Simulation summary

Hf2MnRh (P4/mmm) by HSE06 (remark: doubtful) -> mean Fermi speed 5.967 10⁵ m/s
tetragonal intermetallic TiRhAl2 (P4mm, no. 99), on the lattice of TiAgAl2 by r²SCAN -> ⟨dNN⟩ 2.686 Å, average of the 12 shortest interatomic distances from the Rh site 2.775 Å
monoclinic intermetallic TaAl5 (Cm, no. 8) by r²SCAN -> atomic volume 16 Å3/atom
MoAl3 (P63/mmc) by EAM (force field) (remark: doubtful: the cell is unstable against strain in DFT) -> Voigt–Reuss–Hill shear modulus 23.03 GPa, aggregate Young's modulus Y (VRH) 62.00 GPa, elastic tensor component C11 111.8 GPa, elastic tensor component C12 55.16 GPa, elastic tensor component C13 36.38 GPa, elastic tensor component C33 124.3 GPa
rhombohedral In5Ga2P5As2 (R3m, no. 160) by PET-OMat-S (machine-learned potential) -> lowest optical phonon frequency at Γ (imaginary shown as negative) 29.76 cm-1
orthorhombic intermetallic Ag4Cd (Immm, no. 71) by PBEsol -> lowest optical phonon frequency at Γ (imaginary shown as negative) 56.19 cm-1
tetragonal Cd2TeO (P-4m2, no. 115) by PBEsol (remark: doubtful: the cell and its end members may not have kept one structure) -> excess enthalpy over a mechanical mixture of F-43m CdTe and F-43m CdO 163.6 meV per atom
tetragonal ordered Ba2LaAl0.5In0.5O (I4/mmm, no. 139) by HSE06 -> lowest optical phonon frequency at Γ (imaginary shown as negative) -101.3 cm-1
tetragonal zirconium copper silicide ZrCuSi2 (P4/nmm, no. 129) by HSE06 -> atomic volume 15 Å3/atom
AgGaSe2 (P-4m2) by PBEsol -> atomic volume 24 Å3/atom; vs observed: AgGaSe2 (I-42d): volume 24.42 Å³/atom (diffraction)
monoclinic ordered In0.5Ga0.25Al0.25P (Cm, no. 8), -1.2% biaxial strain in the (100) plane by GFN1-xTB (tight binding) -> atomic volume 23 Å3/atom
rhombohedral iridium lead germanide Ir6PbGe5 (R32, no. 155) by SevenNet-0 (machine-learned potential) -> atomic volume 17 Å3/atom
triclinic AsF4 (P1, no. 1) by MACE-MPA-0+D3(BJ) (machine-learned potential) (remark: without LO-TO splitting) -> highest phonon wavenumber at q = 0 (without LO–TO splitting) 712 cm-1
trigonal ordered Cd0.375Hg0.625S0.75Se0.25 (P3m1, no. 156) by sX-LDA -> calculated E_gap 0.2 eV
hexagonal strontium iridium arsenide SrIrAs (P6_3/mmc, no. 194) by PET-OMat-S (machine-learned potential) -> lowest optical phonon frequency at Γ (imaginary shown as negative) 47.95 cm-1
trigonal ordered Na0.5Li0.5BeAs (P-3m1, no. 164) by PBEsol -> lowest optical phonon frequency at Γ (imaginary shown as negative) 75.03 cm-1, mean electronic dielectric constant ε∞ 9.715, polarization-averaged long-wavelength refractive index 3.117